Computed values

RhAl2 (Fm-3m) | hybrid DFT (HSE06) | calculated band gap: 0.0 eV
ordered InSb$_{0.5}$As$_{0.5}$ (Cm) | PBEsol+D3 | calculated band gap: 0.0 eV [lab value: InSb0.5As0.5 (alloy, zinc blende, F-43m): band gap 0.11 eV (film, 5 K, magneto-infrared transmission)]
SiP, 2D form, two layers, parallel, P over Si | HSEsol | calculated band gap: 1.6 eV
B1 InN | DFT-PBEsol | calculated band gap: 0.0 eV [lab value: InN (phase not stated): band gap 0.7 eV (approximate, revised value)]
CaSn$_2$S$_3$ (P$\bar{3}$m1) | DFT-PBEsol | calculated band gap: 0.3 eV
WSTe, 2D form, two layers, turned 180°, S over W | rev-vdW-DF2 (remark: doubtful: the gap is so narrow that the bands may be crossed or inverted) | calculated band gap: 0.1 eV
La2AgAuO4 (P2), 2 + 2 superlattice | hybrid DFT (HSE06) | calculated band gap: 2.8 eV
WNbS$_4$ (P$\bar{6}$m2) | GFN1-xTB (tight binding) | calculated band gap: 0.0 eV
Ir$_4$In$_3$Pb$_3$ (P2/m), 1 + 1 superlattice | HISS+SOC | calculated band gap: 0.0 eV
Zn$_2$Ga$_2$O$_5$ (R3m) | hybrid DFT (HSE06) | calculated band gap: 3.0 eV
delafossite CuAlO$_2$ (R$\bar{3}$m) | MS2 | calculated band gap: 2.0 eV
HfNbSeSTe2 (P3m1), 2 + 2 superlattice | LAK | calculated band gap: 0.0 eV
Sr$_6$SnSiO$_2$ (P4/mmm), 1 + 1 superlattice | hybrid DFT (HSE06) | calculated band gap: 0.2 eV
TiNbIr2SiGe (P-6m2), 2 + 2 superlattice | hybrid DFT (HSE06) | calculated band gap: 0.0 eV
YLuAg$_2$Te$_4$ (P$\bar{3}$m1), 1 + 1 superlattice | DFT-PBEsol | calculated band gap: 0.3 eV
ordered PbSe$_{0.5}$S$_{0.5}$ (P4/nmm), 2 + 2 superlattice | hybrid DFT (HSE06) | calculated band gap: 0.8 eV [lab value: PbSe0.5S0.5 (alloy, Fm-3m): band gap 0.33 eV (300 K)]